Au₄ZnGe(010) surface (Fddd), 4.5-Å-thick slab / HSEsol / work function Φ 5.0 eV
MoMnFeAl(110) surface (F-43m), 8.2-Å-thick slab / PBEsol / work function Φ 4.8 eV
La₃NPSb(010) surface (P2₁/m), 12.9-Å-thick slab / r2SCAN / γ_surf 1.0 J/m^2
SrO₄Cl₂ (Ccce), two-dimensional crystal, 1L / vdW-DF3-opt2 / effective mass of electrons 0.86 m_0
CaPd3Si2 (Imm2) / PBEsol / cell parameter a 7.149 Å / b-axis lattice constant 9.802 Å / c-axis lattice parameter 5.635 Å
barium metavanadate (BaV₂O₆) (C2/m), (010) face, 5.6-Å-thick slab / PET-OMAD-S (machine-learned potential) / γ_surf 0.2 J/m^2
A15 Nb₃Pt (Pm-3n), Cu-for-Pt substitution (CuPt), 1-in-8 replacement / PET-OMat-S (machine-learned potential) / substitution energy E_sub 2.2 eV
Sn₃AsTe₂ (C2/m) / PBEsol / K0 53 GPa
BaCoTaO5 (C2/c), (010) surface, 9.5 Å film / r2SCAN / γ_surf 1.4 J/m^2
K3CrH6 (Fm-3m), (110) surface, 11.9 Å film / BLYP / calculated band-gap energy 1.9 eV
ordered In₀.₂Al₀.₈N(100) surface (I-4), 10.6-Å-thick slab / PBEsol / γ_surf 3.4 J/m^2
CdZnIn₄O₈ (R3m), neutral missing Zn atom (VZn), 56-atom cell, μi = μi(pure element) / PET-OMat-S (machine-learned potential) / ΔEf 4.9 eV
Cs₂SeF₄Cl₂(101) surface (I4/m), 11.6-Å-thick slab / PBEsol / calculated band-gap energy 3.1 eV
InSb2O4Br (P4/mmm), Cl substituting for Br, 1 in 4 / r2SCAN / cell parameter a 3.733 Å / c-axis lattice parameter 9.001 Å / mean distance between the dopant and its 20 nearest neighbours 3.564 Å / volume change per atom -1.035 %
LaY2Pd9 (P4/mmm), neutral Pd vacancy (site 1 of 4), 24-atom cell, from the pure elements / HSE06 (remark: doubtful: it includes the strain energy of another functional's geometry) / ΔEf 1.5 eV
Ba₃Y₄O₉ (R3), K-for-Y substitution (KY) (site 2 of 4), 1-in-8 replacement / PBEsol / substitution energy E_sub 8.6 eV
Pt₅Al(110) surface (P4/mmm), 9.8-Å-thick slab / PBEsol / γ_surf 2.0 J/m^2
ordered Ge₀.₀₆₂₅Si₀.₉₃₇₅ (Amm2), neutral interstitial He (Heᵢ), 32-site supercell, μ_Si at the Si-rich limit / LDA (remark: doubtful: it includes the strain energy of another functional's geometry) / ΔEf 0.8 eV
Ru₂PtAl₃(101) surface (P4/mmm), 11.4-Å-thick slab / SCAN+rVV10 / calculated band-gap energy 0.0 eV
ZrRhAs (F-43m), neutral Zr antisite on the Rh site (ZrRh), 24-atom cell, μi = μi(pure element) / PBEsol / ΔEf 5.8 eV
Ti₄Fe₅Al (P4/mmm) / SevenNet-l3i5 (machine-learned potential) (remark: without LO-TO splitting) / ω_max(Γ) 323 cm^-1
ScInSnF₆ (P3) / rVV10 / single-crystal elastic constant C13 10.58 GPa / single-crystal elastic constant C33 15.69 GPa / single-crystal elastic constant C44 12.99 GPa / Voigt-Reuss-Hill Poisson ratio ν_VRH 0.277
NbWS₂Se₂ (C2/m) / rVV10 / K0 50 GPa
Sn5Te7 (P-3m1), Sb substituting for Sn (site 2 of 3), 1 in 15 / r2SCAN (remark: doubtful: it includes the strain energy of another functional's geometry) / substitution energy E_sub 0.3 eV
TiTa₃ (P4/mmm), neutral missing Ta atom (VTa) (next to 8 Ta), 32 atoms per supercell / PBEsol / D(E) averaged from about 0.4 eV below to about 0.4 eV above EF 1.392 states/eV per atom
Pd₂CuSn₄ (R-3m) / SOGGA (remark: doubtful: it includes the strain energy of another functional's geometry) / formation energy -0.4 eV per atom
ZnWO4 (P2/c), Pt substituting for Zn, 1 in 4 / PBEsol / substitution energy E_sub 4.2 eV
Y₃PTe₂(10-10) surface (P-3m1), 10.7-Å-thick slab / PBEsol / work function Φ 3.4 eV
Ga8TeSe4S3 (P3m1), Pb substituting for Ga (site 1 of 8), 1 in 24 / r2SCAN+D3(BJ) / calculated HOMO-LUMO gap 0.000 eV
Mg₂SnSiP₄(100) surface (I-4), 11.6-Å-thick slab / HSE06 / γ_surf 1.0 J/m^2
HgZn₂Te₃(100) surface (I-4m2), 4.4-Å-thick slab / MS1 (remark: doubtful: it includes the strain energy of another functional's geometry) / γ_surf 0.2 J/m^2
HgCr2O4 (Fd-3m) / HSE06 / calculated widest band gap in the vicinity of the Fermi level 2.451 eV / calculated HOMO-LUMO gap 2.451 eV / highest spin moment of any atom 2.922 μ_B; vs measured: ordered moment = 1.74 μB (for Cr, assuming a single magnetic phase, at a low temperature, by neutron diffraction, on a polycrystal)